| Crystal | Space group | Case | Method | Remark | Result | experiment |
|---|---|---|---|---|---|---|
| marcasite-type RuP2 | Pnnm | -1.5% biaxial strain in the (100) plane | PBEsol | - | largest Ru–ligand distance in the first coordination shell 2.355 angstrom; strain component in the direction normal to (100) 1.007 % | - |
| AuAg2 | I4/mmm | - | PBEsol | - | formation energy per atom 0.0 eV/atom | - |
| vanadium disulfide (VS2) | - | isolated sheet, uniaxially strained in-plane by +3%, normal to a shortest lattice vector | PBEsol | - | density of states within about 0.2 eV of the Fermi energy 0.780 states/eV per atom; in-plane uniaxial stress (+ tensile, − compressive) 2.751 N/m | - |
| AlCuIrNi | #160 | - | PBE | - | formation energy per atom -0.2 eV/atom | - |
| WC-type niobium nitride | #187 | - | PBE | - | volume per atom 11 Å³/atom | volume 10.44 Å³/atom (diffraction) |
| Hf2RhV | #141 | - | RPBE | - | density of states within about 0.4 eV of the Fermi energy 1.026 states/eV per atom | - |
| RhCo | R-3m | at 3 GPa | LDA | - | density of states within about 0.2 eV of the Fermi energy 1.550 states/eV per atom; average Fermi velocity 3.851 10⁵ m/s; degree of spin polarisation around E_F 0.05 %; largest on-site spin moment 1.143 μ_B | - |
| ordered GaTe0.5Se0.5 | #187 | 1 GPa | PET-OMat-S+D3(BJ) (machine-learned potential) | without LO-TO splitting | highest-frequency Γ mode without LO–TO splitting 293 1/cm | - |
| silica (SiO2) | #152 | 5 GPa | PBE | - | a 4.815 angstrom; c 5.363 angstrom; mass per unit volume 2.779 g cm⁻³; mean nearest-neighbour (NN) spacing 1.630 angstrom | SiO2 (α-quartz (low quartz), P3121) at ambient pressure: density 2.65 g/cm³; SiO2 (α-quartz, P3121) at ambient pressure: a = 4.91, c = 5.371 Å (polycrystal, natural mineral in ore, XRD Rietveld refinement) |
| strontium tellurite (SrTeO3) | #11 | - | r2SCAN | - | calculated band gap E_g 2.0 eV | - |
| 51R-silicon carbide | - | ε_biax = +0.5% in the (0001) plane | PBEsol | - | volume per atom 10 Å³/atom | unstrained SiC (51-layer polytype, R3m): volume 10.34 Å³/atom (diffraction) |
| C4Sn | #160 | - | PET-OMat-S (machine-learned potential) | - | bulk modulus B 200 GPa | - |